1. monoclinic Al4AsP3 [Cm]: PBEsol mass per unit volume 2.719 g/cm3, mean nearest-neighbour (NN) spacing 2.378 Å, lattice constant a 14.47 Å, lattice parameter b 3.900 Å, lattice parameter c 6.747 Å, conventional-cell β 117.8 deg
2. trigonal NiFeMn [P3m1], (11-20) slab, 4.9 Å film: vdW-DF-C09 (remark: doubtful) calculated electronic band gap 0.00 eV
3. trigonal AlGaNAs [P3m1], (11-20) slab, 3.5 Å film: LDA surface energy γ 0.37 J/m²
4. monoclinic Sn4ZrHfS8Se4 [Cm]: r²SCAN+rVV10 harmonic mean of the directional hole effective masses 0.351 m₀
5. β-indium(II) selenide [P6_3/mmc], two-dimensional structure, 3 layers: PBE+D3 CBM depth below vacuum 4.59 eV; vs observed: InSe (layered, R3m): electron affinity 4.45 eV (few layers)
6. monoclinic Zr2SiGe [P2_1/m], niobium incorporated on the zirconium sublattice (Nb_Zr) (next to 3 Ge and 4 Si), 25% Nb: PBE lattice constant a 5.297 Å, lattice parameter b 3.823 Å, lattice parameter c 7.008 Å, avg. dopant–NN distance (7 neighbors) 2.780 Å, relative change in mean atomic volume -3.138 %
7. NaIO2F2 [Cmcm], Cd substituting for Na, 1 in 4: HSE06 (remark: doubtful: a missing or small moment may come from starting with too little spin, or none) calculated max. energy gap near E_F 3.819 eV, calculated occupied-unoccupied gap 0.000 eV, net spin magnetic moment per cell 0.000 μ_B, max. atomic spin moment m_s 0.000 μ_B
8. tetragonal GaZn2Ni3 [P4/mmm], (110) slab, 7.9 Å film: r2SCAN (remark: doubtful: it includes the strain energy of another functional's geometry) surface energy γ 1.69 J/m²
9. rutile VO2 [P42/mnm], (100) surface, 11.5 Å film: PBEsol density of states within about 0.2 eV of the Fermi energy 0.454 states/eV per atom, spin polarization near the Fermi level 95.39 %, max. atomic spin moment m_s 1.256 μ_B
10. fluorite-type cobalt disilicide [Fm-3m], (111) slab, 9.3 Å film: LDA work function Φ 5.37 eV; vs observed: CoSi2 (Fm-3m): work function 4.55 eV (polycrystal)
11. CdI2-type hafnium(IV) selenide: CHGNet 0.3.0+D3(BJ) (machine-learned potential) volume per atom 23.9 Å^3/atom
12. orthorhombic Nb2AsP [Imm2], (010) slab, 6.8 Å film: SevenNet-l3i5 (machine-learned potential) surface energy γ 2.18 J/m²
13. tetragonal zirconium titanate (ZrTiO4) [I4_1/a]: LDA calculated electronic band gap 3.08 eV; vs observed: ZrTiO4 (alloy, Pbcn): band gap 3.65 eV (diffuse reflectance at room temperature)
14. trigonal Al2PSb [P3m1]: HSEsol calculated electronic band gap 0.95 eV
15. zinc-blende ZnTe, (110) slab, 10.9 Å film: PET-OMat-S (machine-learned potential) surface energy γ 0.24 J/m²; vs observed: surface energy 0.56 J/m² ((110) face, fracture energy, fracture experiments)
16. Cd6S5Se [P-3m1], As substituting for S (site 2 of 3), 1 in 15: MACE-MPA-0 (machine-learned potential) ΔE_sub 1.36 eV
17. trigonal NiCoTiSi6 [P3m1]: PBE bulk elastic modulus 143 GPa
18. S [Cmmm], (001) surface, 15.5 Å film: SevenNet-l3i5 (machine-learned potential) surface energy γ -0.84 J/m²
19. tetragonal lead(IV) fluoride (PbF4) [I4/mmm], two-dimensional structure, 1 layer: PBE0@PBE calculated direct band gap 5.832 eV
20. monoclinic CuCoTe4 [P2_1/c], (001) slab, 12.7 Å film: PBE density of states within about 0.2 eV of the Fermi energy 0.580 states/eV per atom
21. rhombohedral Zn2Mg3O5 [R-3m], indium incorporated on the magnesium sublattice (In_Mg) (site 2 of 2), 1 in 12: PBE ΔE_sub 4.70 eV
22. orthorhombic Ta2HfC3 [Immm]: PET-MAD-S 1.6 (machine-learned potential) volume per atom 11.5 Å^3/atom
23. NiCoGeSi, (001) surface slab, about 9 Å thick (on the ordered crystal's own axes), with Pt for the outermost Co: PBE work function Φ 4.67 eV
24. hexagonal MoSeTe [P6_3mc], two-dimensional structure, 1 layer: HSE06@PBE (remark: doubtful) ionization potential 5.57 eV